DFT results

Q: What does LDA give for CuSe (copper(II) selenide) [C2/m, monoclinic] (remark: doubtful: it relaxed to a cell whose proportions differ from the given one's by over 8%)?
A: The cell volume per atom is 15.6 Å³/atom.
In the lab, CuSe (P63/mmc) shows a volume of 19.31 Å³/atom (diffraction).

Task: estimate the GGA-PBEsol result for In2VF6 [C2/m, monoclinic] (spins alternating (110) planes).
Answer: cell volume per atom 16.2 Å³/atom

Task: estimate the GGA-PBEsol result for NaClF [I4/mmm, tetragonal].
Answer: cell volume per atom 17.1 Å³/atom

Q: What does r²SCAN give for MoSi4C5 [R3m, rhombohedral] (-1% biaxial strain in the (0001) plane)?
A: The cell volume per atom is 10.7 Å³/atom.

Q: What does r²SCAN give for Hf5Ga2C3 [R-3m, rhombohedral]?
A: The cell volume per atom is 15.4 Å³/atom.

Task: estimate the MS2 result for ZrWNbC3 [P3m1].
Answer: cell volume per atom 11.3 Å³/atom

Task: estimate the GGA-PBEsol result for Mg2N2S [C2/m, monoclinic].
Answer: cell volume per atom 13.4 Å³/atom

Q: What does HISS give for W10O29 [P2/m, monoclinic] (remark: doubtful: the cell isn't fully relaxed)?
A: The cell volume per atom is 13.5 Å³/atom.
Experimentally, W10O29 (P2/m) has a volume of 13.67 Å³/atom (diffraction).

Q: What does LDA give for AuIn2AsS2 [I-4m2]?
A: The cell volume per atom is 24.4 Å³/atom.

Q: What does r²SCAN give for Ag2Cu2Al [Imm2, orthorhombic] (-3% uniaxial strain along [100])?
A: The cell volume per atom is 14.4 Å³/atom.

Q: What does r²SCAN give for Rb4SiO4 (rubidium orthosilicate) [P-1, triclinic] (-2% uniaxial strain along [100])?
A: The cell volume per atom is 19.9 Å³/atom.

Q: What does SevenNet-0 (machine-learned potential) give for InGa3N2As2 [R3m, rhombohedral] (at 12 GPa)?
A: The cell volume per atom is 14.9 Å³/atom.

Task: estimate the LDA result for CaTaNO2 [P4/mmm, tetragonal].
Answer: cell volume per atom 12.4 Å³/atom

Task: estimate the GGA-PBEsol result for Rb2PbHfSe4 [P-1, triclinic] (P2/m order).
Answer: cell volume per atom 29.5 Å³/atom

Q: What does HSE06 give for Rb3AlF6 [I4/m]?
A: The cell volume per atom is 17.7 Å³/atom.

Q: What does r²SCAN give for Y4S3O4 [Amm2, orthorhombic] (at 1.5 GPa)?
A: The cell volume per atom is 16.7 Å³/atom.